With revPBE0, we obtain for the point defect Sb_{V} in vanadyl molybdate (VMoO5) (No. 85) (1-in-4 replacement) a calculated electronic gap between occupied and empty levels of 1.846 eV, a total spin magnetic moment of the cell of 2 μ_B and a max. atomic spin moment m_s of 0.758 μ_B. Calculations on the point defect W_{Sb} in enargite-type Cu3SbS4 (1-in-4 replacement) with GGA-PBEsol yield a density of states within about 0.4 eV of the Fermi energy of 0.296 states/eV per atom. Calculations on La4 O4 S1 Se3 (No. 8) with r²SCAN (remark: doubtful: it includes the strain energy of another functional's geometry) yield a mixing enthalpy with respect to Cmce LaSO and Cmce LaSeO of 3.627 meV/atom. With HSE06, we obtain for Hg substituting for Al (site 3 of 4) in GaAl2N2As (P3m1) (1 in 16) (remark: doubtful: it includes the strain energy of another functional's geometry) a ΔE_sub of 3.46 eV. With r²SCAN, we obtain for the (001) surface of Ru2ZnO6 (P42/mnm) (9.1 Å film) a density of states within about 0.2 eV of the Fermi energy of 0.556 states/eV per atom. Calculations on the point defect Re_{V} in zircon-type scandium orthovanadate (1-in-8 replacement) with HSE03 yield a calculated widest DOS gap near the Fermi level E_F of 2.574 eV, a calculated electronic gap between occupied and empty levels of 1.367 eV, a total spin magnetic moment of the cell of 2 μ_B and a max. atomic spin moment m_s of 0.885 μ_B. Measurements on undoped ScVO4 (I41/amd) find an optical gap of 3.49 eV (77 K, lowest band of the luminescence excitation spectrum). With MACE-MPA-0 (machine-learned potential), we obtain for a neutral Hf vacancy in ScHfCo4 (F-43m) (24-atom cell, from the pure elements) a formation enthalpy of 2.28 eV. Calculations on Ag1 Ga1 V1 (No. 129) with HSE06 yield a density of states within about 0.4 eV of the Fermi energy of 0.309 states/eV per atom. Calculations on Sn substituting for Hf in HfO2 (Pca21) (1 in 8) with r²SCAN yield a ΔE_sub of 6.23 eV. With GGA-PBEsol, we obtain for a (101)-oriented ordered W0.5Mo0.5Pd2 surface (No. 123) (10.6 Å thick film) a surface formation energy of 2.40 J/m^2. Calculations on Hf1 Nb1 Zr3 (No. 2) with r2SCAN-L (remark: doubtful: it includes the strain energy of another functional's geometry) yield a formation enthalpy of 0.07 eV atom⁻¹. With OFR2, we obtain for the point defect Hf_{Pd}^× in Hf2 Pd4 Si4 Zr1 (No. 12) (33-atom host supercell, chemical potentials taken from the elemental phases) (remark: doubtful: it includes the strain energy of another functional's geometry) a formation enthalpy of 2.06 eV. With GGA-PBEsol, we obtain for Tl2ZnF4 (I4/mmm) a formation enthalpy of -1.96 eV atom⁻¹. Calculations on As1 Cd2 Ge2 P3 (No. 5) with GGA-PBEsol yield a strong-absorption edge at α = 10 × 10⁴ cm⁻¹ of 1.582 eV, a R(589 nm) of 43.35 %, a refractive index at a wavelength of 589 nm of 4.049, an extinction coefficient k at 589 nm of 1.760, a refractive index at a wavelength of 193 nm of 1.294 and an extinction coefficient k at 193 nm of 2.496. Calculations on Cu2 La2 O2 S1 Se1 (No. 99) with HSE06 yield a cell volume per atom of 17.6 Å³/atom. Calculations on a (010)-oriented Cr1 La1 O1 Se2 surface (No. 12) (7.7 Å thick film) with GGA-PBEsol yield a surface formation energy of 1.03 J/m^2. With r²SCAN, we obtain for a (100)-oriented N2 O1 Zr2 surface (No. 139) (6.0 Å thick film) a VBM depth below vacuum of 4.75 eV. Calculations on Co1 Ni2 (No. 164) with PET-OMat-S (machine-learned potential) yield a cell volume per atom of 10.8 Å³/atom. Calculations on the point defect Hf_{Nb} (site 2 of 2) in C5 Nb2 Ta2 Ti1 (No. 160) (1-in-8 replacement) with r2SCAN+SOC (remark: doubtful: it includes the strain energy of another functional's geometry) yield a ΔE_sub of -0.83 eV. With GGA-PBEsol, we obtain for the (100) surface of Ba2In3Bi2 (C2/m) (11.5 Å film) a mean nearest-neighbor separation of 3.167 Å, a z_max − z_min of the slab's atomic positions of 9.575 Å and a minimum nearest-neighbour distance of 2.952 Å. Calculations on Ag1 In1 Mg2 S4 (No. 42) with HSE06 yield a calculated bandgap of 2.87 eV. Calculations on Ge1 Pd1 Pt1 (No. 156) with HSE06 yield a density of states within about 0.2 eV of the Fermi energy of 0.216 states/eV per atom. With HSE06, we obtain for a (100)-oriented ordered CdSe0.5Te0.5 surface (No. 129) (8.3 Å thick film) a calculated bandgap of 1.71 eV. Calculations on the point defect Vac_{V}^× in C1 S1 V2 (No. 166) (28-atom host supercell, chemical potentials taken from the elemental phases) with MACE-MPA-0 (machine-learned potential) yield a formation enthalpy of 2.47 eV. With BEEF-vdW, we obtain for Sr4In2Ga (R-3m) a density of states within about 0.2 eV of the Fermi energy of 0.943 states/eV per atom. Calculations on a (010)-oriented slab of Sc6 Sn1 Zn5 (~7 Å slab cut parallel to {110} of the cubic parent structure, with Zr occupying the outermost Sc sites) with r²SCAN yield a density of states within about 0.2 eV of the Fermi energy of 1.028 states/eV per atom. Calculations on the point defect Re_{Si} in ThSi2-type yttrium disilicide (No. 141) (1-in-20 replacement) with LDA (remark: doubtful: it includes the strain energy of another functional's geometry) yield a ΔE_sub of 0.54 eV. Calculations on Mg2Y3ScPd6 (I4mm) with r²SCAN yield a cell volume per atom of 19.0 Å³/atom. Calculations on the point defect Vac_{Ti}^× in C5 Ti2 V1 Zr2 (No. 166) (supercell of 40 atoms) with HSE06 yield a density of states within about 0.4 eV of the Fermi energy of 0.202 states/eV per atom. Calculations on Co2 Mn1 Ni9 Pd3 (No. 8) with GAM (remark: doubtful: it includes the strain energy of another functional's geometry) yield a formation enthalpy of 0.08 eV atom⁻¹. With r²SCAN, we obtain for Ni2 Sn3 (No. 194) an a of 4.166 Å, a lattice constant c of 12.41 Å, a D_calc of 8.427 g/cc, a mean nearest-neighbor separation of 2.586 Å and a minimum nearest-neighbour distance of 2.523 Å. With r²SCAN, we obtain for a (11-20)-oriented Au1 Ba1 Ga2 surface (No. 166) (4.4 Å thick film) a surface formation energy of 0.75 J/m^2.